LDA predicts that AlAsO4 [Cmmm] has a V/N of 8.7 Å3/atom. In experiments on AlAsO4 (P3121), the volume is 13.63 Å³/atom (293 K, diffraction). BLYP predicts that SrNiGaGe2 [I4mm, #107] has a V/N of 21.1 Å3/atom. r²SCAN predicts that TaPt [P4/nmm, #129] has a bulk resistivity × MFP, basal plane of 10.43 10⁻¹⁶ Ω m² and a ρλ along the c-axis of 19.78 10⁻¹⁶ Ω m². OFR2 gives CaY2Pt3 [P4/mmm] (on the lattice of CaSc2Pt3) a D(E) averaged from about 0.2 eV below to about 0.2 eV above E_F of 0.428 states/eV per atom.